DFT results

Formula, Space group, System, Theory, Remark, Result, experimental value
2H-AuAlO2, P63/mmc, +1% biaxial strain in the (0001) plane, HSE06@PBE, -, calculated E_g (direct) 2.512 eV, -
trigonal V₂SnPtSe₈, No. 156, -, rev-vdW-DF2, -, lattice parameter a 3.647 angstrom; cell length c 23.00 angstrom; density 6.564 g/cm^3; average nearest-neighbor distance 2.572 angstrom, -
GeSiO4, P-6m2, -, DFT (PBEsol), -, enthalpy of formation -2.18 eV/atom, -
rhombohedral Zn₃Cd₃MgSe₇, No. 160, -, LAK, -, hole effective mass m_h* harmonically averaged over directions 0.404 m₀, -
trigonal MoWSe₃Te, No. 156, "uniaxial strain ∥ [0001]: -2.4%, transverse dimensions constant", HSE06 hybrid DFT, -, calculated E_g (direct) 1.841 eV, -
MoO2Br2, Cc, -, rev-vdW-DF2, -, calculated E_g 1.07 eV, -
NbWMo2Se8, P3m1, at 6 GPa, GFN1-xTB (tight binding), -, atomic volume 17.4 A^3/atom, -
orthorhombic Zn₇S₆Se, No. 44, (001) plane strained biaxially by -1%, r2SCAN meta-GGA, -, hole effective mass m_h* harmonically averaged over directions 0.450 m₀; E_strain 1.254 meV atom⁻¹; mean in-plane normal stress in the tension-positive convention -0.933 GPa, -
CdI2-type platinum diselenide, -, -, optB88-vdW, -, atomic volume 21.7 A^3/atom, volume 20.18 Å³/atom (diffraction)
SnBi, I-4m2, +3.6% biaxial strain in the (100) plane, r2SCAN meta-GGA, doubtful, E_strain 13.89 meV atom⁻¹, -
monoclinic Ge₃Si, No. 10, -, DFT (PBEsol), doubtful: it includes the strain energy of another functional's geometry, enthalpy of formation 0.03 eV/atom, -
trigonal MoTaSe₂Te₂, No. 156, (0001) plane strained biaxially by +2.4%, rev-vdW-DF2, -, lattice parameter a 3.573 angstrom; cell length c 13.36 angstrom; density 7.754 g/cm^3; average nearest-neighbor distance 2.660 angstrom; shortest center-to-vertex distance in the Te coordination polyhedron 2.751 angstrom; longest Te bond length in the first coordination shell 2.808 angstrom, -
GeBi2S2Te2, R3m, -, PET-OMAD-S (machine-learned potential), doubtful: it includes the strain energy of another functional's geometry, enthalpy of formation -0.18 eV/atom, -
orthorhombic Ta₂AsP, No. 44, "-2.25% (001) biaxial strain, out-of-plane dimension fixed", DFT-LDA, -, calculated E_g 0.00 eV, -
cubic SrBa₃O₄, No. 221, under uniaxial strain of +1.5% in the [001] direction, DFT (PBE), -, effective mass of electrons 0.52 m₀, -
monoclinic MnCdSe₂, No. 12, (010) plane strained biaxially by +0.5%, DFT (PBEsol), -, lattice parameter a 14.44 angstrom; cell length b 3.848 angstrom; cell length c 6.797 angstrom; density 6.480 g/cm^3; average nearest-neighbor distance 2.709 angstrom; shortest center-to-vertex distance in the Se coordination polyhedron 2.670 angstrom, -
SnSiGe2, P-4m2, "-3% uniaxial strain along [100], other dimensions held", GFN1-xTB (tight binding), without LO-TO splitting, highest-frequency Γ mode without LO–TO splitting 365 cm-1, -
ZrTiPTe₂, -, "two-dimensional structure, uniaxial ΔL/L_0 = +1.2% along the in-plane direction orthogonal to a shortest lattice vector", DFT (PBEsol), -, density of states within about 0.2 eV of the Fermi energy 0.459 states/eV per atom; E_strain 0.900 meV atom⁻¹; uniaxial membrane stress (negative in compression) 1.326 N/m, -
cubic SiIn, No. 225, -, PBE+D3(BJ), doubtful: it includes the strain energy of another functional's geometry, E − E(I4̄m2) 15.73 meV atom⁻¹, -
trigonal Ga₃InS₄, No. 156, -, PBE+D4, -, effective mass of electrons 0.18 m₀, -
CoPd2Pt, Cm, -, DFT (PBE), -, density 13.39 g/cm^3; average nearest-neighbor distance 2.674 angstrom; lattice parameter a 9.062 angstrom; cell length b 2.741 angstrom; cell length c 4.746 angstrom; angle between the a and c axes of the conventional cell 100.8 degrees, -
rhombohedral K₃CsCl₄, No. 166, under uniaxial strain of -2.4% in the [112̄0] direction, SevenNet-l3i5+D3(BJ) (machine-learned potential), -, atomic volume 33.0 A^3/atom, -
tetragonal MnNa₄N₂S, No. 123, -, r2SCAN meta-GGA, -, density of states within about 0.2 eV of the Fermi energy 0.244 states/eV per atom, -
CrNiSiO5, C2/c, -, r2SCAN meta-GGA, -, largest local magnetic moment (spin contribution) 2.300 Bohr magnetons, -